With r2SCAN meta-GGA, we obtain for trigonal In3Al3P3Sb2As (10-10) (P31m) (6.3 Å film) a calculated minimum direct band gap of 1.198 eV.
Calculations on a sheet of monoclinic SnPtS2Se2 (P2/m) (2 layers) with HSE06@PBE yield a calculated minimum direct band gap of 1.935 eV.
Calculations on monoclinic WTiO4 (001) (P2/c) (9.8 Å film) with DFT (PBE) yield a calculated minimum direct band gap of 0.624 eV.
Calculations on the (100) surface of LiGaO2 (Pna21) (8.1 Å film) with PW91 yield a calculated minimum direct band gap of 2.060 eV. Experiment gives bulk LiGaO2 (Pna21) a band gap of 5.2 eV.
Calculations on thallium indium disulfide-II (11-20) (7.7 Å film) with HSE06 hybrid DFT yield a calculated minimum direct band gap of 1.751 eV. Experiment gives bulk TlInS2 (layered, C2/c) a smallest direct gap of 2.58 eV (10 K, absorption and reflection spectroscopy).
With GLLB-SC, we obtain for wurtzite aluminum phosphide (P63mc) a calculated minimum direct band gap of 3.962 eV. When AlP (zincblende, F-43m) is measured, the smallest direct gap is 3.62 eV (298 K).
With HSE06@PBE, we obtain for rutile SnO2 (P42/mnm) a calculated minimum direct band gap of 2.764 eV. As measured, SnO2 (P42/mnm) has a band gap of 3.6 eV (300 K, optical).
Calculations on gamma-aluminum hydride (010) (11.1 Å film) with HSE06@PBE yield a calculated minimum direct band gap of 4.009 eV. In experiments on bulk AlH3 (R-3c), the optical gap is 3.72 eV (powder, UV-vis diffuse reflectance absorption edge).
With DFT (PBE), we obtain for rock salt potassium iodide (001) (10.5 Å film) a calculated minimum direct band gap of 3.911 eV. When bulk KI (B1 (NaCl-type), Fm-3m) is measured, the band gap is 6.2 eV.
With HSE06@PBE, we obtain for a sheet of HfSn2S5Se (Cm) (2 layers) a calculated minimum direct band gap of 1.712 eV.
With r2SCAN meta-GGA, we obtain for the (11-20) facet of AlN (aluminum nitride) (9.4 Å film) a calculated minimum direct band gap of 3.474 eV. Experiment gives bulk AlN (P63mc) a band gap of 6.1 eV (direct).
With DFT (PBE), we obtain for rhombohedral BaHgO2 (R-3m) a calculated minimum direct band gap of 2.848 eV.
Calculations on rhombohedral MgScAlO4 (R3m) with DFT-LDA yield a calculated minimum direct band gap of 4.327 eV.
With HSE06@PBE, we obtain for a sheet of monoclinic Mo4SSe7 (Cm) (2 layers) a calculated minimum direct band gap of 1.725 eV.
Calculations on monoclinic InGaAlP3 (Cm) with LAK yield a calculated minimum direct band gap of 2.437 eV.
Calculations on orthorhombic Sc2TaNbO8 (001) (Immm) (3.4 Å film) with DFT (PBEsol) yield a calculated minimum direct band gap of 2.359 eV.
Calculations on rhombohedral PbMgSe2 (11-20) (R-3m) (8.1 Å film) with HSE06@PBE yield a calculated minimum direct band gap of 2.518 eV.
Calculations on pyrite-type zinc disulfide with HSE06@PBE yield a calculated minimum direct band gap of 2.830 eV.
Calculations on a sheet of rhombohedral Ga2TeS (R3m) (2 layers) with SCAN yield a calculated minimum direct band gap of 0.691 eV.
Calculations on zinc blende titanium carbide (110) (F-43m) (8.3 Å film) with HSE06 hybrid DFT (remark: doubtful: the step to a band edge, which was taken from another method's bands, may not hold here) yield a calculated minimum direct band gap of 0.908 eV.
Calculations on a sheet of 4H-tin diselenide (2 layers) with HSE06@PBE yield a calculated minimum direct band gap of 1.506 eV. As measured, bulk SnSe2 (CdI2 type (C6), P-3m1) has a smallest direct gap of 1.62 eV (direct transition, optical absorption).
Calculations on a (110) film of HgS (about 12 Å thick, with Se for the outermost S) with HSE06@PBE yield a calculated minimum direct band gap of 1.034 eV.
With HSE06@PBE, we obtain for the (11-20) surface of SiGe (R-3m) (7.9 Å film, hydrogen-capped) a calculated minimum direct band gap of 1.815 eV.
With HSEsol, we obtain for NaYF4 (R-3m) a calculated minimum direct band gap of 9.144 eV.